{"compound": "Bi2Te3", "space_group": "R-3m", "system": "sheet, 1 layer", "measured": "Bi2Te3 (R-3m): band gap 0.1 eV (film, 2 layers, Scanning tunnelling spectroscopy)", "method": "PBE+D3(BJ)", "computed E_gap [eV]": 1.06}
{"compound": "Ag", "space_group": "Fm-3m", "system": "Pt substituting for Ag, 1 in 27", "method": "r²SCAN+rVV10", "remark": "doubtful", "energy of substitution [eV]": -0.32}
{"compound": "MnCoPdNi", "space_group": "#25", "method": "SevenNet-0 (machine-learned potential)", "formation enthalpy [eV per atom]": 0.03}
{"compound": "B2 RuAl", "space_group": "Pm-3m", "method": "DFT (LDA)", "density of states within about 0.2 eV of the Fermi energy [states/eV per atom]": 0.788, "⟨v_F⟩ [10⁵ m/s]": 5.625}
{"compound": "Hf6NbN7", "space_group": "R-3m", "system": "O substituting for N (site 2 of 4), 14.3% O", "method": "DFT (r2SCAN)", "remark": "doubtful: the average over energy may be far from the value at the Fermi level itself, and can even change the other way", "density of states within about 0.4 eV of the Fermi energy [states/eV per atom]": 0.321}
{"compound": "TiMoN2", "space_group": "#156", "method": "DFT (r2SCAN)", "density of states within about 0.4 eV of the Fermi energy [states/eV per atom]": 0.414, "spin polarization near the Fermi level [%]": -8.60, "largest single-site spin moment (m_max) [μB]": 0.485}
{"compound": "Pt3NiS4", "space_group": "Pmmm", "method": "DFT-PBE", "remark": "without LO-TO splitting", "ω_max(Γ) [cm^-1]": 466}
{"compound": "CsCl-type IrGa", "space_group": "Pm-3m", "system": "(110) surface, 6.5 Å film", "method": "DFT (r2SCAN)", "remark": "doubtful: it includes the strain energy of another functional's geometry", "surface energy σ [J m-2]": 1.45}
{"compound": "Ag8O3F", "space_group": "#164", "method": "DFT-PBEsol", "density of states within about 0.4 eV of the Fermi energy [states/eV per atom]": 0.442, "mixing energy relative to Ag2F and Ag2O in the P-3m1 structure [meV/atom]": -4.041}
{"compound": "ferroelectric orthorhombic ZrO2", "system": "(100)-oriented surface, slab thickness = 10.5 Å", "method": "r²SCAN0", "IP [eV]": 9.04}
{"compound": "HfZrSi4", "space_group": "#51", "system": "(100)-oriented surface, slab thickness = 5.5 Å", "method": "DFT-PBE", "surface energy σ [J m-2]": 1.62}
{"compound": "MgAg2La", "space_group": "#225", "system": "(110)-oriented surface, slab thickness = 7.6 Å", "method": "DFT-PBEsol", "surface energy σ [J m-2]": 0.87}
{"compound": "Fe2PtPd", "space_group": "#47", "system": "(110)-oriented surface, slab thickness = 8.7 Å", "method": "DFT-PBEsol", "density of states within about 0.2 eV of the Fermi energy [states/eV per atom]": 0.917, "spin polarization near the Fermi level [%]": -61.58, "largest single-site spin moment (m_max) [μB]": 3.007}
{"compound": "W2MoN3", "space_group": "#156", "system": "Zr at the W position (Zr(W)) (site 1 of 4), 25% Zr doping", "method": "DFT (r2SCAN)", "density of states within about 0.4 eV of the Fermi energy [states/eV per atom]": 0.621}
{"compound": "AgP2BiSe6", "space_group": "#148", "measured": "smallest direct gap 1.67 eV (20 K, micro-thermoreflectance)", "method": "HSE06@PBE", "computed E_g (direct) [eV]": 2.008}
{"compound": "CaCd3", "space_group": "#221", "system": "neutral interstitial Ca (Ca(i)), 32-atom host supercell", "method": "DFT-PBE", "density of states within about 0.4 eV of the Fermi energy [states/eV per atom]": 0.498}
{"compound": "LiMg14Zr", "space_group": "#38", "system": "neutral vacancy on the Mg sublattice (V(Mg)) (site 1 of 7), 32-site supercell, all Δμ = 0 relative to the elemental phases", "method": "rev-vdW-DF2", "remark": "doubtful: it includes the strain energy of another functional's geometry", "E_form [eV]": 0.77}
{"compound": "AuBeSb", "space_group": "#36", "system": "Hg at the Au position (Hg(Au)), 1/8 substitution", "method": "DFT (LDA)", "density of states within about 0.4 eV of the Fermi energy [states/eV per atom]": 0.209}
{"compound": "Mo4Se4Te3S", "system": "two-dimensional (2D) nanosheet", "method": "DFT-PBE", "remark": "doubtful", "work function Φ [eV]": 4.96}
{"compound": "CuAl7", "space_group": "#12", "system": "Si at the Al position (Si(Al)) (site 1 of 4), 1/21 substitution", "method": "DFT-PBEsol", "length of lattice vector a [Å]": 12.08, "b lattice parameter [Å]": 2.806, "c-axis lattice parameter [Å]": 9.268, "average of the 12 shortest interatomic distances from the doping site [Å]": 2.778, "change in average atomic volume [%]": -0.799}
{"compound": "SnBiSbS4", "system": "two-dimensional (2D) nanosheet", "method": "PBE+D3(BJ)", "remark": "doubtful", "IP [eV]": 6.01}
{"compound": "B2 PdCu", "system": "(110)-oriented surface, slab thickness = 18.8 Å", "method": "DFT-PBEsol", "remark": "doubtful", "density of states within about 0.2 eV of the Fermi energy [states/eV per atom]": 0.720}
{"compound": "ZnGaAlO4", "space_group": "#74", "system": "neutral Zn-on-Al antisite (Zn(Al)), 28-atom host supercell", "method": "DFT (r2SCAN)", "net spin magnetisation per cell [μB]": 1, "largest single-site spin moment (m_max) [μB]": 0.130}
{"compound": "FeNiAs4", "space_group": "#166", "system": "(11-20)-oriented surface, slab thickness = 6.1 Å", "method": "PET-OMat-S (machine-learned potential)", "surface energy σ [J m-2]": 0.58}